Q: What does r2SCAN+rVV10 give for CsKSr$_{2}$Cl$_{6}$ (R3)?
A: The enthalpy of formation is -2.65 eV/atom.

Q: What does r²SCAN give for Al$_{2}$IrO$_{6}$ (P4$_{2}$/mnm)?
A: The net spin moment is 0.00 μ_B/atom.

Q: What does r2SCAN+U give for Li2Ni3Al2O8 (P1)?
A: The mean atomic volume is 8.9 Å3/atom.

Q: What does r2SCAN0 give for LiRaF$_{3}$ (P4/nmm)?
A: The mean atomic volume is 14.6 Å3/atom.

Task: estimate the r2SCAN+U result for BaNiOsO$_{6}$ (P312).
Answer: net spin moment 0.00 μ_B/atom

Task: estimate the r²SCAN result for Sr3OsO6 (P21/c).
Answer: highest magnetic moment on any atom 0.88 Bohr magnetons, magnetization 0.00 T and E(lowest non-FM order) − E(FM) -2 meV per magnetic atom
Experiment gives Sr3OsO6 (cubic B-site-ordered double perovskite, Fm-3m) a saturation moment per atom of 0.077 μB (film, 1.9 K, SQUID-VSM magnetometry).

Task: estimate the an optimally tuned hybrid (PBE-based, with a spin-orbit correction) result for CaYO$_{2}$(NO$_{2}$) (Cmm2).
Answer: excess of the minimum direct energy gap over E$_{g}$ as predicted by the optimally tuned hybrid 0.23 eV

Q: What does r2SCAN+U give for KGe$_{2}$V$_{3}$O$_{9}$ (Cmcm)?
A: The volumetric strain ΔV/V$_{0}$ due to filling with Li is -2.0 %, the average Li intercalation voltage is 0.74 V, the average binding energy of interstitial Li is 0.74 eV/atom, the moles of Li atoms taken up per mole of host formula units is 1 and the energy above competing phases after full Li insertion is 84 meV/atom.

Task: estimate the r²SCAN result for BaCo$_{2}$(PO$_{4}$)$_{2}$·H$_{2}$O (C2).
Answer: mean atomic volume 11.7 Å3/atom

Task: estimate the r²SCAN result for GdNi2B2C (I4/mmm).
Answer: enthalpy of formation -0.53 eV/atom

Task: estimate the r²SCAN result for EuBi$_{2}$O$_{4}$I (P4/mmm).
Answer: mean atomic volume 18.9 Å3/atom
In the lab, it shows a volume of 18.52 Å³/atom (diffraction).

Task: estimate the GGA-PBE result for In$_{6}$Ge$_{2}$OsO$_{8}$ (Fm$\bar{3}$m).
Answer: enthalpy of formation -1.13 eV/atom

Q: What does HSEsol give for Cs$_{3}$Cu$_{3}$Sb$_{2}$ (C2/m)?
A: The highest magnetic moment on any atom is 0.02 Bohr magnetons and the magnetization is 0.01 T.

Q: What does r2SCAN+U give for NaFe$_{4}$VO$_{8}$ (C2/m)?
A: The volumetric mass density is 4.69 g/cm^3.

Task: estimate the r²SCAN result for Na$_{2}$CuP (P6$_{3}$/mmc).
Answer: net spin moment 0.00 μ_B/atom

Task: estimate the r²SCAN result for Ba$_{2}$MnIF$_{5}$ (C2/m).
Answer: net spin moment 0.00 μ_B/atom

Q: What does r²SCAN give for UTaN$_{2}$ (P6$_{3}$/mmc) (spin polarisation off)?
A: The mean atomic volume is 12.0 Å3/atom.

Task: estimate the rev-vdW-DF2 result for SbTeI (C2/m).
Answer: theoretical band gap 0.72 eV
As measured, SbTeI (phase not stated) has an optical gap of 1.25 eV (along c, light polarised E parallel to c).

Q: What does r2SCAN linear response, Monte Carlo give for Sm$_{2}$CoCrO$_{6}$ (P2$_{1}$/c) (transition: Curie)?
A: The Curie point from linear-response theory is 176 K.

Q: What does PBEsol against the same mixture give for shandite-type Ni$_{3}$Pb$_{2}$Se$_{2}$ (compare: mixture)?
A: The formation energy with respect to competing phases (PBEsol) is 47 meV/atom.

Task: estimate the r²SCAN result for NaBeBP₂ (I4̄m2, No. 119).
Answer: enthalpy of formation -0.19 eV/atom

Task: estimate the GGA-PBE result for HfOS (R3m).
Answer: mean atomic volume 21.3 Å3/atom

Q: What does r2SCAN+U give for Ra$_{2}$NdFeO$_{5}$ (P2$_{1}$/c)?
A: The volumetric mass density is 7.38 g/cm^3 and the E$_{hull}$ (compound itself excluded from the hull) is -5 meV/atom.

Task: estimate the r2SCAN+U result for NaFeO$_{2}$ (P3$_{1}$21).
Answer: highest magnetic moment on any atom 3.66 Bohr magnetons, magnetization 0.00 T and E(lowest non-FM order) − E(FM) -332 meV per magnetic atom
As measured, NaFeO2 (R-3m) has a saturation moment per atom of 1.25 μB (in a saturating field, pulsed-field magnetization to 25 T). As measured, NaFeO2 (β, Pna21) has an ordered moment of 4.2 μB (for Fe, 290 K).

Task: estimate the LDA result for HgTiO$_{3}$ (R3c).
Answer: theoretical band gap 1.57 eV

Q: What does r2SCAN+U+rVV10 give for CsMnCl$_{3}$ (R$\bar{3}$m)?
A: The volumetric mass density is 3.55 g/cm^3 and the E$_{hull}$ (compound itself excluded from the hull) is -21 meV/atom.
Measurements on it find a density of 3.49 g/cm³ (CsMnCl3 I (rhombohedral, 9-layer), X-ray density).

Q: What does HSE give for LiAgF4 (C2/m)?
A: The theoretical smallest direct band-gap energy E$_{g}$,dir is 3.56 eV and the volumetric mass density is 4.17 g/cm^3.

Q: What does r²SCAN give for Y2CuGe2 (C2/m) (remark: the magnetic order is undecided)?
A: The net spin moment is 0.12 μ_B/atom.

Task: estimate the r2SCAN+rVV10 result for CaY$_{2}$Te$_{4}$ (P$\bar{3}$m1) (spin polarisation off).
Answer: enthalpy of formation -1.70 eV/atom

Q: What does r2SCAN+rVV10 give for NbVS$_{4}$Cl$_{4}$ (C2)?
A: The enthalpy of formation is -1.17 eV/atom.

Task: estimate the r2SCAN+rVV10 result for CaLaAs (P4/nmm).
Answer: highest magnetic moment on any atom 0.29 Bohr magnetons, magnetization 0.00 T, Fermi-level spin polarization magnitude 0.0 % and E(lowest non-FM order) − E(FM) -11 meV per magnetic atom

Q: What does r2SCANh give for La$_{3}$W$_{2}$N$_{7}$ (Fmm2)?
A: The net spin moment is 0.00 μ_B/atom.